SrCaBi (space group I4/mmm) by DFT (PBE) → bulk modulus K 26 GPa
indium monosulfide (space group P-6m2), +1.5% biaxial strain in the (0001) plane by DFT-LDA → strain energy 3.408 meV per atom, average in-plane stress (tensile positive) 1.420 GPa
molybdenum(IV) sulfide, nanosheet, on the lattice of MoSe2 by DFT (PBE) → VBM depth below vacuum 5.66 eV
LiGaHf2O6 (space group P4/mmm) by SevenNet-0 (machine-learned potential) → heat of formation -2.29 eV per atom
SrCaFeNbO6 (space group F-43m) by DFT (PBE) → heat of formation -2.48 eV per atom
Bi2CSe (space group Cm) by SevenNet-l3i5 (machine-learned potential) (remark: doubtful: this method may have relaxed the cell to another structure than the given one) → G_VRH 43.27 GPa, Hill-averaged Young's modulus 115.0 GPa, Poisson's ratio ν_H in the Hill approximation 0.329, polycrystalline P-wave velocity 4.228 km s⁻¹, shear sound speed (polycrystalline) 2.133 km s⁻¹, θ_D from elastic constants 253.3 K
TiSiC2 (space group R3m), on the lattice of ZrSiC2 by DFT (PBEsol) → average nearest-neighbor distance 2.013 Å, average distance from the Ti site to its 4 nearest neighbors 2.096 Å
tungsten disulphide (space group P63/mmc) by HSE06 hybrid DFT → calculated energy gap 1.36 eV; vs measured: band gap = 1.35 eV (layer-type)
Cs4CoGe2O7 (space group P-1) by r2SCAN meta-GGA → maximum atom-resolved spin moment 2.630 Bohr magnetons
Sr2BiTaO6 (space group Pmm2) by HSE06 hybrid DFT → calculated minimum direct band gap 3.076 eV
SrPbCuO3 (space group Imm2), at 2.5 GPa by DFT (PBE) → mean atomic volume 15.2 A^3/atom
ε-gallium(II) telluride by HSE06@PBE → calculated minimum direct band gap 1.032 eV; vs measured: GaTe (P63/mmc): smallest direct gap = 1.45 eV (film, optical transmission)
Al2CTe (space group R3m), -1% uniaxial strain along [1-100] by SevenNet-l3i5 (machine-learned potential) → strain energy 0.639 meV per atom, axial stress under uniaxial loading (tensile positive) -1.097 GPa
ordered GaP0.2As0.8 (space group I-4), -0.75% biaxial strain in the (001) plane by GFN1-xTB (tight binding) → mean atomic volume 23.5 A^3/atom
Sc4InN5 (space group Immm), -1.2% uniaxial strain along [001] by r2SCAN meta-GGA → maximum distance from N to its first-shell neighbors 2.314 Å, average lateral strain 0.251 %
ordered Cd0.25Zn0.75O (space group Pm) by DFT (PBE) → electron effective mass 0.08 m_0
Co3TlN (space group Pm-3m), spins alternating (111) planes by DFT (PBEsol) → mean atomic volume 11.1 A^3/atom
tantalum digermanide (space group I4/mmm) by PW91 → calculated energy gap 0.00 eV; vs measured: TaGe2 (phase not stated): band gap = 0 eV (metallic, no gap)
ordered PbS0.5Te0.5 (space group Pm) by DFT-LDA → directionally averaged hole effective mass (harmonic mean) 0.123 m_0
niobium dioxide (space group Pa-3) by SevenNet-l3i5 (machine-learned potential) → heat of formation -2.24 eV per atom; vs measured: NbO2 (I41/a): formation enthalpy = -796.2 kJ/mol (298 K)
tellurium dioxide (space group Pmc21) by HSE06@PBE → calculated minimum direct band gap 4.407 eV; vs measured: TeO2 (alpha-TeO2 (paratellurite), P41212): smallest direct gap = 3.79 eV (powder, diffuse reflectance spectroscopy)
Au5Pd3Sn8 (space group P-3m1), on the lattice of Au5Cu3Sn8 by DFT (PBE) → mean density of states in a window of roughly ±0.4 eV centred on E_F 0.403 states/eV per atom
AgLaO2 (space group R-3m), on the lattice of KLaO2 by DFT-LDA → lowest optical-branch frequency at the BZ center (negative for an imaginary mode) -67.05 cm^-1, mean high-frequency relative permittivity 5.710, static refractive index n(0) averaged over directions 2.390
rutile ruthenium oxide by r2SCAN meta-GGA (remark: without LO-TO splitting) → top zone-centre optical mode 711 cm^-1; vs measured: highest zone-centre phonon = 716 cm⁻¹ (rutile, single crystal, B2g, highest of Raman-active modes only, Raman scattering)